{"compound": "orthorhombic iron antimonide FeSb2", "space_group": "Pnnm, No. 58", "method": "r2SCAN", "atomic volume [Å³/atom]": 21.1, "measured": "volume 20.32 Å³/atom (diffraction)"}
{"compound": "VO2(B)", "method": "HSE06", "formation energy from the elements [eV/atom]": -2.59, "measured": "VO2 (monoclinic, P21/c): formation enthalpy -718 kJ/mol (298 K)"}
{"compound": "monoclinic barium strontium calcium silicide BaSrCa2Si2", "space_group": "P21/m, No. 11", "method": "r2SCAN", "atomic volume [Å³/atom]": 31.7}
{"compound": "VF3", "space_group": "R-3c", "method": "r²SCAN+U+rVV10", "remark": "the magnetic order is undecided", "magnetization M [Bohr magnetons per atom]": 0.50}
{"compound": "trigonal nickel iron chloride NiFe2Cl6", "space_group": "P-3m1, No. 164", "method": "r²SCAN+U+rVV10", "density [g/cm³]": 3.37, "ΔE vs. competing phases [meV atom⁻¹]": 2}
{"compound": "tetragonal Ti-Mo-Pt compound TiMoPt2", "space_group": "P4/nmm, No. 129", "method": "r2SCAN", "atomic volume [Å³/atom]": 15.5}
{"compound": "monoclinic terbium manganese oxide Tb2Mn2O5", "space_group": "Cm, No. 8", "method": "r2SCAN", "density [g/cm³]": 6.64, "ΔE vs. competing phases [meV atom⁻¹]": 161}
{"compound": "VMn6C3", "space_group": "P63mc", "method": "r2SCAN", "remark": "the magnetic order is undecided", "magnetization M [Bohr magnetons per atom]": 0.40}